Simulation summary

rSCAN predicts that BaPbHfZrO₆ in Pmmm (+2% axial strain in the [010] direction) (remark: doubtful) has a mean electron effective mass of 0.71 electron masses. PET-OMAD-S (machine-learned potential) predicts that MgGeN2 in P3m1 (+3% biaxial strain in the (0001) plane) has a volume of 12.5 Å³ per atom. r²SCAN predicts that ordered Sn₀.₅Ge₀.₅Se₀.₅Te₀.₅ in Pmm2 ((001) in-plane biaxial strain of +1.5%) (remark: without LO-TO splitting) has a highest zone-center phonon frequency of 174 cm⁻¹. PET-OMAD-S (machine-learned potential) predicts that Sn₃Sb₂Te₆ in C2/m ((010) in-plane biaxial strain of +1.5%) has an energy relative to the unstrained cell of 4.185 meV/atom and a mean in-plane stress, positive in tension of 1.363 GPa. WC predicts that a free-standing 2D crystal of SnO (uniaxial Δa/a0 = +0.5%, with a the shortest lattice vector) has an ionization potential of 5.33 eV. GGA-PBEsol predicts that a free-standing 2D crystal of ordered In₂S₀.₅Se₂.₅ has an electron affinity of 5.77 eV. MACE-MPA-0+D3(BJ) (machine-learned potential) predicts that In4TeSe2S in P3m1 has a bulk modulus of 25 GPa. SevenNet-l3i5 (machine-learned potential) gives TaIr₃O₈ in Cmmm (-1.5% axial strain in the [001] direction) a volume of 11.3 Å³ per atom. GGA-PBE gives Nb a density of states at the Fermi level of 1.529 states/eV per atom and a mean Fermi velocity of 5.768 10⁵ m/s. GGA-PBEsol gives MgZrO3 in Cmcm a mean electron effective mass of 0.41 electron masses. LDA gives CoNiGe2 in Pmc21 (+3.38% shear strain between [100] and [010]) a density of states within about 0.2 eV of the Fermi level of 0.389 states/eV per atom. As measured, NaPb3 (Pm-3m) has a volume of 28.93 Å³/atom (diffraction). PET-MAD-S 1.6 (machine-learned potential) gives NaPb3 in Pm-3m a volume of 29.4 Å³ per atom. GGA-PBE gives PbPt₂S₂Te in P4̄m2 ((100) plane strained biaxially by +1.6%, remaining dimensions unchanged) (remark: doubtful) a density of states within about 0.4 eV of the Fermi level of 0.298 states/eV per atom. PET-MAD-S 1.6+D3(BJ) (machine-learned potential) predicts that Y₃In₅N₈ in Cmm2 has a shear modulus (Hill average) of 96.55 GPa, a Young's modulus (Hill average) of 243.3 GPa, a Poisson's ratio (Hill average) of 0.260, a longitudinal speed of sound in a polycrystal of 6.294 km/s, a transverse speed of sound in a polycrystal of 3.584 km/s and an elastic Debye temperature of 502.4 K. CHGNet 0.3.0 (machine-learned potential) predicts that MoWO5 in Amm2 (remark: without LO-TO splitting) has a highest zone-center phonon frequency of 784 cm⁻¹. As measured, unstrained KTaO3 (cubic perovskite, Pm-3m) has a highest zone-centre phonon of 838 cm⁻¹ (295 K, infrared reflectance). GGA-PBEsol gives KTaO₃ in Pm3̄m ((001) in-plane biaxial strain of -3%) (remark: without LO-TO splitting) a highest zone-center phonon frequency of 648 cm⁻¹. GGA-PBEsol predicts that In3GaN4 in P3m1 (+0.5% biaxial strain in the (0001) plane) has an energy relative to the unstrained cell of 0.517 meV/atom and a mean in-plane stress, positive in tension of 1.299 GPa. GGA-PBE gives Mg₃Y₂Bi₄ in P4̄3m a mean electron effective mass of 0.13 electron masses. PW91 predicts that Co₃NiGeSi₃ in Pm has a volume of 12.4 Å³ per atom. LDA predicts that InAuN₂ in R3̄m (remark: doubtful: it includes the strain energy of another functional's geometry) has a formation energy of 0.59 eV per atom. optB88-vdW predicts that Co₃Au in Pm3̄m (+4.5% axial strain in the [111] direction) has a net magnetic moment of 1.25 μB per atom. PBE+U gives Li2CrMn2O7 in P-1 a largest spin moment on one atom of 3.160 μB. In experiments on K3Ni2O4 (Cmcm), a = 6.04, b = 9.04, c = 10.56 Å (diffraction, on the paper's own axes). PBE+U predicts that K₃Ni₂O₄ in Cmcm has a lattice constant a of 6.133 Å, a lattice constant b of 9.133 Å and a lattice constant c of 10.74 Å. GGA-PBE predicts that RbCd₄As₃ in R3̄m ((0001) in-plane biaxial strain of +2%) has an energy relative to the unstrained cell of 5.097 meV/atom and a mean in-plane stress, positive in tension of 1.534 GPa.